DFT results

formula & space group & case & theory & remark & result & expt. \\
\hline
IrCu7 & No. 225 & - & DFT-PBEsol & - & electronic DOS in a window of about ±0.4 eV centered on the Fermi energy 0.513 states/eV per atom & - \\
Ca2TaNb3Ru6 & I4mm & - & DFT-r2SCAN & - & average volume per atom 17.2 A^3/atom & - \\
Y4AsSe3 & I4/mmm & La substituting for Y (next to 2 As and 4 Se), 1 in 16 & DFT-HSE06 & - & electronic DOS in a window of about ±0.4 eV centered on the Fermi energy 0.349 states/eV per atom & - \\
W8Cr & I4/mmm & - & r2SCAN+rVV10 & - & electronic DOS in a window of about ±0.4 eV centered on the Fermi energy 0.492 states/eV per atom & - \\
Ba3Al5 & No. 194 & In_{Al} center (3-fold site), 1 in every 20 substituted & PET-OMat-S (machine-learned potential) & - & substitution energy -0.36 eV & - \\
BaIrAs2 (001) surface & No. 63 & 6.8 Å thin film & DFT-HSE06 & - & electronic DOS in a window of about ±0.2 eV centered on the Fermi energy 0.606 states/eV per atom & - \\
Co3Zn & No. 123 & - & DFT-r2SCAN & - & magnetic moment 1.31 μB/atom & - \\
MgSc2Sn2 & P4/mbm & neutral Sc-on-Sn antisite, 30-atom cell, from the pure elements & DFT-PBEsol & - & energy of formation 2.29 eV & - \\
ordered W2.5Mo0.5Al & No. 115 & - & DFT-PBEsol & - & elastic tensor component C33 512.1 GPa; elastic tensor component C44 123.0 GPa; Hill-averaged Poisson ratio 0.264; longitudinal wave speed c_L in a polycrystal 5.596 km/s; isotropic aggregate V_S 3.168 km/s; Debye temperature from elastic constants 423.9 K & - \\
MgAg2SiTe3S & No. 8 & - & r2SCAN+D4 & doubtful: it includes the strain energy of another functional's geometry & formation energy referenced to the I-42m phases of MgAg2SiTe4 and MgAg2SiS4 20.26 meV per atom & - \\
Ti2S3 & R-3 & Co substituting for Ti (site 2 of 3), 1 in 12 & BLYP & doubtful & total spin magnetic moment of the cell 1.822 μ_B & - \\
Pb4SnZnTe6 & No. 1 & - & EV93 & - & calculated largest energy gap near the Fermi level 0.418 eV; calculated E_LUMO − E_HOMO 0.418 eV & - \\
PdSbF6 (001) surface & No. 225 & 12.5 Å thin film & DFT-HSE06 & - & calculated band gap 0.00 eV & - \\
In3PAs2 (100) surface & No. 44 & 8.5 Å thin film & DFT-HSE06 & - & calculated band gap 1.67 eV & bulk In3PAs2 (alloy, F-43m): band gap 0.7 eV (0 K, transmission edge and photoluminescence) \\
Pt2Au & I4/mmm & (100) surface, 4.2 Å film & DFT-HSE06 & doubtful: it includes the strain energy of another functional's geometry & E_surf 1.72 J/m2 & - \\
AgAl & P4/mmm & - & DFT-HSE06 & doubtful: it includes the strain energy of another functional's geometry & formation energy 0.01 eV/atom & - \\